Zn5SnSi (P4/mmm); r2SCAN+SOC; volume per atom: 17 Å3/atom
Hf4GaPbAs6 (I-42m); r²SCAN; volume per atom: 20 Å3/atom
tetragonal Mg3HgO4 (No. 123); r²SCAN; volume per atom: 11 Å3/atom
monoclinic Ga3AlSbN3 (No. 6); HISS; volume per atom: 15 Å3/atom
rock-salt ZnO, +1.5% [001] uniaxial strain; r²SCAN; volume per atom: 10 Å3/atom [lab value: unstrained ZnO (P63mc): volume 11.80 Å³/atom (diffraction)]
trigonal CaInAlCl6 (No. 149); optPBE-vdW; volume per atom: 29 Å3/atom
cubic KZnF3, 20 GPa; optB88-vdW; volume per atom: 12 Å3/atom [lab value: KZnF3 (Pm-3m) at ambient pressure: volume 13.29 Å³/atom (diffraction)]
CaCu2O3 (Pmmn); HSE06; volume per atom: 12 Å3/atom
cubic RhIn2 (No. 225); PBEsol; volume per atom: 21 Å3/atom
trigonal Y2Pt3RhAl2 (No. 156); r2SCAN+rVV10; volume per atom: 18 Å3/atom
Mg2YCu2 (I4/mmm); PBEsol; volume per atom: 19 Å3/atom
GeGa4STe6 (P-3m1); r2SCAN+rVV10; volume per atom: 26 Å3/atom